DFT results

S (sulfur) (Pm-3m) / revPBE+D3(BJ) (remark: doubtful) / Fermi velocity averaged over the Fermi surface 15.05 10⁵ m/s / VRH shear modulus G 18.46 GPa / polycrystalline Young's modulus (Hill) 52.08 GPa / C11 153.7 GPa / C12 68.46 GPa / Poisson's ratio νH in the Hill approximation 0.410 [measured: S (Fddd): Young's modulus 19.5 GPa; S (amorphous, glassy): Poisson's ratio 0.379 (273 K); S (orthorhombic, Fddd): shear modulus 5.3 GPa (single crystal, 298 K, isotropic average)]
NaCl-type lithium bromide / SevenNet-0 (machine-learned potential) / volume 21 Å³ per atom [measured: volume 20.81 Å³/atom (diffraction)]
AlN3Ti2V2 (P63mc), at 8 GPa / DFT (PBE) / volume strain εV -3.509 %
AsLi2NbO6 (R3), -1.5% uniaxial strain along [0001] / HSE06@PBE / calculated energy band gap 4.8 eV
Ge2O8PbSi (Cmmm) / DFT (r2SCAN) / volume 10 Å³ per atom
MgO4Zn3 (Pm) / HSE06@PBE / calculated energy band gap 3.1 eV [measured: Mg0.25Zn0.75O (alloy, wurtzite, P63mc): band gap 3.8 eV (film, 300 K, optical absorption)]
Cd4HgTe5 (Imm2), +1% uniaxial strain along [100] / DFT (PBEsol) / strain energy 0.375 meV atom⁻¹ / tension-positive uniaxial stress 0.396 GPa
LiFePO4 (lithium iron phosphate) (Fdd2) / PBE0 / magnetic moment per atom 0.6 Bohr magnetons per atom [measured: LiFePO4 (orthorhombic olivine, Pnma): saturation moment per atom 0.6286 μB (single crystal, in a saturating field, 5 K, pulsed-field magnetization)]
Sr3Ir2O7 (Ccce), -1% uniaxial strain along [100] / DFT (r2SCAN) / d_max from O to its first coordination shell 2.039 Å / mean lateral strain ε_lat 0.375 %
InO3Sc (R32), at 8 GPa / HSEsol / calculated energy band gap 4.6 eV
HgN2Si (P-6m2) / PBE+D3(BJ) / volume 15 Å³ per atom
hcp iridium (P63/mmc) / DFT (PBEsol) (remark: doubtful: it includes the strain energy of another functional's geometry) / ΔE vs. FCC 82.12 meV atom⁻¹
B20 nickel monosilicide / SevenNet-l3i5 (machine-learned potential) / lowest optical phonon frequency at Γ (imaginary shown as negative) 119.1 1/cm
C4Li3Ru (Immm), on the lattice of Sc3RuC4 / vdW-DF / density of states within about 0.2 eV of the Fermi energy 0.303 states/eV per atom
Bi2O2Se (bismuth oxyselenide) (I4/mmm), -2.4% uniaxial strain along [001] / PBEsol+D3(BJ) / volume 18 Å³ per atom [measured: unstrained Bi2O2Se (I4/mmm): volume 18.49 Å³/atom (diffraction)]
gray selenium (Se), +1.6% biaxial strain in the (0001) plane, other dimensions held / optB88-vdW / strain energy 1.288 meV atom⁻¹ / average in-plane stress (tensile positive) 0.560 GPa
PtS4Ti (P2/m), at 4.5 GPa / PBE+D3(BJ) / a-axis length 5.133 Å / cell length b 3.445 Å / unit cell dimension c 5.678 Å / ρ 6.142 g/cm^3 / average nearest-neighbour interatomic distance 2.395 Å / minimum distance from Ti to its nearest neighbors 2.388 Å
Ba2O6SnTi (Pmm2) / DFT (PBEsol) / ΔHf -2.7 eV atom⁻¹
Al2As3Ga2Sb (R3m), +1.5% biaxial strain in the (11-20) plane / HSE06@PBE / calculated minimum direct energy gap 0.833 eV
CoTi (Pm-3m), at 12 GPa / RPBE (remark: doubtful) / magnetic moment per atom 0.4 Bohr magnetons per atom
Ga6PAs5 (Cm), -2.25% biaxial strain in the (001) plane, other dimensions held / DFT (PBE) / average nearest-neighbour interatomic distance 2.408 Å / minimum distance from Ga to its nearest neighbors 2.363 Å / d_max from Ga to its first coordination shell 2.469 Å
B20 AuBe / DFT-LDA / calculated energy band gap 0.0 eV [measured: band gap 0 eV (a metal, no gap)]
YAlGe (Cmcm) / DFT-LDA / ΔHf -0.7 eV atom⁻¹
AlGaInN3 (P3m1), +1.5% biaxial strain in the (0001) plane, other dimensions held / DFT (PBEsol) / average nearest-neighbour interatomic distance 1.961 Å / minimum distance from Ga to its nearest neighbors 1.937 Å / d_max from Ga to its first coordination shell 2.012 Å